Computed values

At the PBEsol level, a (100) slab of tetragonal LaCuNiGe2 [No. 119] (film thickness 8.3 Å) shows an E_vac − EF of 3.96 eV.
According to WC, a (010)-oriented film of CaPb2Te3 (~10 Å thick, outermost Ca replaced by Zn) has an E_vac − E_VBM of 4.61 eV.
At the PBEsol level, the (11-20) surface of YbHgSn [P63mc] (4.8 Å film) shows a surface formation energy of 0.89 J m⁻².
At the LDA level, substitutional Sn on the Pb site (Sn_Pb) (site 4 of 4) in monoclinic Pb7STe6 [No. 12] (1 out of 21) (remark: doubtful: it includes the strain energy of another functional's geometry) shows a substitution energy E_sub of 0.16 eV.
According to HSE06+D3, rhombohedral LaFAt2 [No. 160] has a V/N of 33.4 A^3/atom.
According to r²SCAN+D4, hexagonal CsBrCl2 [No. 194] (remark: doubtful: it includes the strain energy of another functional's geometry) has a heat of formation of -1.28 eV per atom.
At the r2SCAN level, a neutral Hf interstitial in HfIrGa5 [P4/mmm] (28-atom cell) shows a N(E) within ~0.4 eV of EF of 0.335 states/eV per atom.
According to HSE06, the (10-10) surface of BaPt3 [R-3m] (6.6 Å film) (remark: doubtful: it includes the strain energy of another functional's geometry) has a surface formation energy of 1.40 J m⁻².
According to PBEsol+DMFT, substitutional Mo on the In site (Mo_In) in chalcopyrite AgInS2 (1 out of 8) has a largest screened d-shell local moment in the paramagnetic phase of 0.999 μB and a largest equal-time local magnetic moment of any d shell of 1.760 μB.
According to PBEsol, a (100)-oriented film of YNi2Sb2 (about 9 Å thick, orientation given in the ordered crystal's axes, with palladium in place of the outermost nickel) has a N(E) within ~0.2 eV of EF of 0.600 states/eV per atom.
At the r²SCAN+D3(BJ)-ATM level, a neutral P antisite on the Au site (P_Au) in tetragonal SrAuP [No. 119] (supercell of 30 atoms) shows a N(E) within ~0.4 eV of EF of 0.224 states/eV per atom.
At the r2SCAN level, tetragonal BaAg4Zn4 [No. 87] shows a N(E) within ~0.2 eV of EF of 0.360 states/eV per atom.
According to PET-OMat-S (machine-learned potential), cubic TaAlCo4 [No. 216] has a heat of formation of -0.26 eV per atom.
At the HSE06 level, a (10-10) slab of D019 Ti3In [No. 194] (film thickness 10.1 Å) shows a N(E) within ~0.2 eV of EF of 0.867 states/eV per atom.
According to AM05, a (100) slab of tetragonal LaRhPdSi2 [No. 119] (film thickness 8.3 Å) has an E_vac − EF of 3.69 eV.
At the HSE12 level, substitutional P on the O site (P_O) (3-fold site) in orthorhombic Zr3GeO8 [No. 42] (1 out of 16) shows a computed largest eigenvalue gap in the neighborhood of the Fermi level of 2.027 eV, a computed E_LUMO − E_HOMO of 2.027 eV, a total spin magnetic moment of the cell of 1 μB and a largest atomic spin magnetic moment of 0.340 μB.
According to r2SCAN, a (110)-oriented film of Ir2Co (film thickness ~9 Å, {100}-oriented with respect to the parent cubic axes, Rh in place of the outermost Co) (remark: doubtful) has an E_vac − EF of 5.34 eV.
At the MEAM (force field) level, a (0001) slab of hexagonal Fe3Pt [No. 194] (film thickness 10.6 Å) shows a surface formation energy of 2.32 J m⁻².
According to PBEsol, a neutral F interstitial defect (F_i) in monoclinic In3Al2N3As2 [No. 8] (supercell of 30 atoms) has a N(E) within ~0.4 eV of EF of 0.071 states/eV per atom.
At the HISS level, a (001) slab of pyrite-type GeN2 (film thickness 9.4 Å) shows an electron affinity (EA) of 2.95 eV.
At the r²SCAN+SOC level, substitutional Ti on the Zr site (Ti_Zr) in hexagonal Sc2ZrAl6 [No. 191] (1 out of 6) shows a substitution energy E_sub of 0.63 eV.
At the HSE06 level, a neutral missing O atom (V_O) (site 2 of 2) in tetragonal SrNb5O8 [No. 83] (supercell of 28 atoms) shows a N(E) within ~0.4 eV of EF of 0.134 states/eV per atom.
According to PBEsol, orthorhombic InAl4As3Sb2 [No. 44] has a V/N of 26.4 A^3/atom.
At the r2SCAN level, CrGaB2O6 [R-3] shows an a-axis lattice constant of 4.584 Å and a c-axis lattice parameter of 14.25 Å.
According to PBEsol, a neutral missing F atom (V_F) (4-fold site) in monoclinic KGeF3 [No. 11] (30-atom supercell, elemental reference states) has a formation energy E_f of 4.96 eV.
At the HSE06 level, substitutional Cd on the Ga site (Cd_Ga) in hexagonal SrPtGa [No. 187] (1 out of 8) (remark: doubtful: it includes the strain energy of another functional's geometry) shows a substitution energy E_sub of 0.59 eV.
At the PET-OMat-S (machine-learned potential) level, a neutral Zn antisite on the Ga site (Zn_Ga) in orthorhombic ZnGaNO [No. 26] (32-atom supercell, elemental reference states) shows a formation energy E_f of 1.61 eV.
At the HSE03 level, a (001) slab of monoclinic KAuCl4 [No. 14] (film thickness 12.0 Å) shows an E_vac − E_VBM of 7.35 eV.
At the HSE06 level, tetragonal WGe2 [No. 139] shows a N(E) within ~0.2 eV of EF of 0.113 states/eV per atom.
At the r²SCAN+SOC level, the (110) surface of BaSrIn [F-43m] (8.6 Å film) shows an E_vac − EF of 2.70 eV.
According to HSE06, a (11-20) slab of rhombohedral CdS [No. 160] (film thickness 10.3 Å) has a computed min. direct gap of 2.615 eV. When bulk CdS (P63mc) is measured, the band gap is 2.42 eV.
At the HSE06 level, monoclinic BaCaCuO3 [No. 12] shows a N(E) within ~0.4 eV of EF of 0.090 states/eV per atom.